Simulation summary

- Ca2LuSe2S (space group P-3m1, trigonal): r2SCAN formation energy from the elements -2.19 eV per atom
- TiNiSb2 (space group P-3m1, trigonal), (01-12) surface, NSP calculation: PBEsol electron work function 4.64 eV
- ZnSeO3 (space group Pnma): HSE06 theoretical direct gap E_g^dir 5.38 eV, theoretical E_g (with SOC) 5.18 eV
- Ba3Lu2O6 (space group R-3c, rhombohedral), temperature: 300: Boltzmann equation in PET-MAD, on a structure that the potential relaxed and DFT didn't ratio of coherences' conductivity κ_C to total lattice thermal conductivity at 300 K (Boltzmann equation, machine-learned force field) 15.95 %, MLIP-BTE ratio of four-phonon to total scattering for heat-conducting modes at T = 300 K 11.2 %, phonon MFP at 50% of cumulative κ_L at 300 K from the Boltzmann transport equation with an MLIP 16.1 nm, lattice thermal conductivity along the a axis at 300 K from the Boltzmann transport equation with a machine learning interatomic potential 2.27 W/m·K, b-axis lattice thermal conductivity at 300 K (machine-learned interatomic potential, phonon BTE) 2.27 W/m·K, lattice thermal conductivity along [001] at 300 K obtained by solving the BTE with MLIP force constants 4.60 W/m·K
- Sc2SbTe (space group P63/mmc, hexagonal): r2SCAN+rVV10 Drude plasma frequency for E ∥ a 3.64 eV, ħω_p,b 3.64 eV, plasma frequency for light polarized along c 2.04 eV, maximum directional plasma frequency ω_p,max 3.64 eV
- Li2Te (space group Pnma, orthorhombic): HSE06 V/N 21.1 Å³/atom; vs experimental value: Li2Te (Fm-3m): volume 22.93 Å³/atom (diffraction)
- LiCu2Si (space group Fm-3m, cubic), wavelength: 633, thickness: 10: PBEsol, for the best-conducting or the mean polarisation lowest plasmon resonance energy (max-conductivity or avg. polarization) 1.98 eV
- α-BeH2 (space group Ibam): r2SCAN r2SCAN-BTE κ_l ∥ a at 300 K 15.25 W/m·K, r2SCAN lattice thermal conductivity κ_L in the b direction at 300 K from the phonon Boltzmann equation 11.18 W/m·K, c-axis lattice thermal conductivity at 300 K from the Boltzmann transport equation with r2SCAN 16.98 W/m·K, cutoff MFP giving half of the total lattice thermal conductivity at 300 K by the BTE with the r2SCAN meta-GGA 26.7 nm, isotopically pure average lattice thermal conductivity at 300 K (r2SCAN, BTE) 14.47 W/m·K, four-phonon contribution to the total scattering rate of heat-carrying phonons at 300 K (BTE, r2SCAN) 36.5 %
- Sr4Ta3VO12 (space group R-3), (10-14) surface: r2SCAN E_surf 1.19 J m⁻²
- YAuO2 (space group R-3m, rhombohedral): r2SCAN, with a core hole mean E_B(O 1s) with the core hole included 529.01 eV, site-to-site spread in O 1s binding energy (max − min) 0.00 eV
- BeAl2S4 (space group Fd-3m): r2SCAN K_0 99 GPa
- TiPoO4 (space group C2/c, monoclinic): r2SCANh theoretical band gap 3.55 eV
- HgBe4I10 (space group C2/m, monoclinic): r2SCAN density 4.23 g/cm3, energy relative to competing phases 16 meV/atom, cohesive energy (E_coh) 2.47 eV per atom
- Cs2MnO3 (space group Cmce): r2SCAN+U density 4.65 g/cm3, energy relative to competing phases 73 meV/atom
- YTiRuO6 (space group P312, trigonal): r2SCAN shear modulus G 73 GPa, modulus of elasticity in tension 191 GPa
- HgCd2BeTe4 (space group I-42m, tetragonal): G0W0@r2SCAN (with r2SCAN's spin-orbit coupling added) theoretical minimum direct band gap (G0W0+SOC) 1.48 eV, theoretical ΔE_g (direct minus fundamental, SOC-corrected G0W0) 0.00 eV
- KCd2AlTe4 (space group I-42m, tetragonal): DD-RSH-CAM with spin-orbit coupling theoretical band gap 1.18 eV
- Zn4GeO6 (space group R3, rhombohedral): HSE06 theoretical band gap 3.02 eV
- Hf2TiSnC2 (space group P63/mmc, hexagonal): HSE06 theoretical band gap 0.00 eV
- CoZnIn2 (space group P42/mnm, tetragonal), (101) surface, NSP calculation: r2SCAN E_surf 1.18 J m⁻²
- Cu5Ge5Si2 (space group P-3m1, trigonal), NSP calculation: r2SCAN density 5.96 g/cm3, cohesive energy (E_coh) 4.00 eV per atom, electronic DOS g(E_F) 0.167 per eV per atom
- Mo3Re5 (space group R32, rhombohedral): r2SCAN V/N 15.2 Å³/atom
- Zn3(CN2)2(OH)F (space group Imm2, orthorhombic): r2SCAN+rVV10 formation energy from the elements -0.68 eV per atom
- LiIn3GaP3TeS (space group Imm2), temperature: 300: r2SCAN+rVV10 c-axis lattice thermal conductivity at 300 K from the Boltzmann transport equation with r2SCAN 3.08 W/m·K